{"compound": "Ga6P3As2Sb", "space_group": "Pm", "method": "mBJ", "theoretical widest gap in the density of states around E_F [eV]": 1.192, "theoretical E_LUMO − E_HOMO [eV]": 1.192}
{"compound": "ScCd3InO6", "space_group": "R3m", "method": "DD-RSH-CAM", "theoretical widest gap in the density of states around E_F [eV]": 2.629, "theoretical E_LUMO − E_HOMO [eV]": 2.629}
{"compound": "ordered Mg0.125Zn0.875O", "space_group": "I-42m", "method": "WC", "theoretical widest gap in the density of states around E_F [eV]": 0.902, "theoretical E_LUMO − E_HOMO [eV]": 0.902}
{"compound": "wurtzite-stannite copper zinc silicon selenide", "system": "substitutional B impurity at the Si site, site fraction 1/4", "method": "HSE06", "theoretical widest gap in the density of states around E_F [eV]": 1.710, "theoretical E_LUMO − E_HOMO [eV]": 0.000, "experiment": "undoped Cu2ZnSiSe4 (orthorhombic, wurtzite-derived, Pmn21): band gap = 2.2 eV"}
{"compound": "cubic potassium tantalate", "method": "DD-RSH-CAM", "theoretical widest gap in the density of states around E_F [eV]": 4.610, "theoretical E_LUMO − E_HOMO [eV]": 4.610, "experiment": "band gap = 3.62 eV (perovskite, cubic, 286 K, second of two analyses, Faraday effect)"}
{"compound": "Ga2AlN3 (gallium aluminum nitride)", "space_group": "P31m", "system": "substitutional Si impurity at the Ga site (site 1 of 2), site fraction 1/12", "method": "HSE06", "theoretical widest gap in the density of states around E_F [eV]": 3.765, "theoretical E_LUMO − E_HOMO [eV]": 0.000, "experiment": "Ga2AlN3 (alloy, P63mc): band gap = 4.09 eV (film, photoluminescence peak)"}
{"compound": "anhydrous phase B-type Mg14Ge5O24", "method": "MS1", "theoretical widest gap in the density of states around E_F [eV]": 4.266, "theoretical E_LUMO − E_HOMO [eV]": 4.266}
{"compound": "Zn4SSeTe2", "space_group": "I-4", "system": "neutral S antisite on the Se site, supercell size: 32 atoms", "method": "HSE06", "theoretical widest gap in the density of states around E_F [eV]": 2.338, "theoretical E_LUMO − E_HOMO [eV]": 2.338}
{"compound": "Mg2BaAs2O8", "space_group": "R-3", "method": "AM05", "theoretical widest gap in the density of states around E_F [eV]": 3.909, "theoretical E_LUMO − E_HOMO [eV]": 3.909}
{"compound": "ilmenite cadmium metastannate", "system": "substitutional C impurity at the O site, site fraction 1/24", "method": "HSE06", "theoretical widest gap in the density of states around E_F [eV]": 1.602, "theoretical E_LUMO − E_HOMO [eV]": 1.602, "total magnetic moment per cell [μB]": 2, "largest local magnetic moment (spin contribution) [μB]": 1.095, "experiment": "undoped CdSnO3 (ilmenite, R-3): band gap = 3.07 eV"}
{"compound": "CaAl4O7", "space_group": "C2/c", "system": "Cu substituting for Al (site 2 of 2), 1 in 16", "method": "HSE06", "theoretical widest gap in the density of states around E_F [eV]": 3.034, "theoretical E_LUMO − E_HOMO [eV]": 2.227, "total magnetic moment per cell [μB]": 2, "largest local magnetic moment (spin contribution) [μB]": 1.060}
{"compound": "yttrium scandate", "space_group": "R-3", "system": "neutral F at an interstitial site, supercell size: 40 atoms", "method": "LC-ωPBE", "remark": "doubtful", "theoretical widest gap in the density of states around E_F [eV]": 8.486, "experiment": "YScO3 (amorphous): band gap = 6.0 eV (film)"}
{"compound": "Mg6CdZnO8 (magnesium cadmium zinc oxide)", "space_group": "C2/m", "method": "HISS", "theoretical widest gap in the density of states around E_F [eV]": 5.512, "theoretical E_LUMO − E_HOMO [eV]": 5.512}
{"compound": "cadmium hexafluorozirconate", "space_group": "Fm-3m", "system": "neutral Cd antisite on the Zr site, supercell size: 32 atoms", "method": "HSE06", "theoretical widest gap in the density of states around E_F [eV]": 5.731, "theoretical E_LUMO − E_HOMO [eV]": 0.826, "total magnetic moment per cell [μB]": 2, "largest local magnetic moment (spin contribution) [μB]": 0.360}
{"compound": "Zn3CdSe2Te2", "space_group": "Pmm2", "system": "neutral vacancy on the Cd sublattice, supercell size: 32 atoms", "method": "DD-r2SCANH", "theoretical widest gap in the density of states around E_F [eV]": 1.095}
{"compound": "Zn3S2Se", "space_group": "P-4m2", "system": "substitutional Bi impurity at the Se site, site fraction 1/8", "method": "DD-RSH-CAM", "remark": "doubtful", "theoretical widest gap in the density of states around E_F [eV]": 0.824, "total magnetic moment per cell [μB]": 1}